## MoSn3S8 [R-3m], -3.6% biaxial strain in the (11-20) plane, other dimensions held
PBE results
magnetic moment: 0.16 μB/atom

## NiCoO2 [R-3m], same cell size and shape as PtCoO2
revPBE results
magnetic moment: 0.20 μB/atom

## MnCo [P4/mmm], -3% biaxial strain in the (110) plane
PBE results
magnetic moment: 0.45 μB/atom

## Eu3Ir4Ge4 [I-43m]
PBE+U results
magnetic moment: 1.93 μB/atom

## LiNiO2 (lithium nickel dioxide) [C2/m], under biaxial strain of +1.5% in the (100) plane
PBEsol results
magnetic moment: 0.25 μB/atom

## Sr4V2O7 [Cmce]
PBE+U results
magnetic moment: 0.00 μB/atom

## Li2MnF6 (lithium hexafluoromanganate(IV)) [P-31c]
HSE03 results
magnetic moment: 0.33 μB/atom

## NaCoCl3 [Cmcm], under biaxial strain of +1.6% in the (001) plane
PBE+U results
magnetic moment: 0.60 μB/atom

## Mg3MnO4 [Pm-3m], under biaxial strain of -1% in the (001) plane
PBEsol results
magnetic moment: 0.00 μB/atom

## KFeTe2 [C2/c], under biaxial strain of +1.5% in the (010) plane
HSE06 results
magnetic moment: 0.00 μB/atom

## ordered CrSe0.5Te0.5 [Amm2]
r2SCAN results
magnetic moment: 0.00 μB/atom

## La2MnAlO6 [P4/mmm]
PBE results
magnetic moment: 0.38 μB/atom

## Fe2Co2Pd [I4mm]
LDA results
magnetic moment: 1.75 μB/atom

## PdCo2Ni [P21/m]
PBEsol results
magnetic moment: 1.08 μB/atom

## CoPtCu2 [Pmmm], same cell size and shape as CoPtNi2
WC results
magnetic moment: 0.49 μB/atom

## cubic BaFeO3, FM state
BLYP results
magnetic moment: 0.74 μB/atom
experiment: BaFeO3 (cubic perovskite, Pm-3m): saturation moment per atom = 0.7 μB (powder, in a saturating field, magnetisation)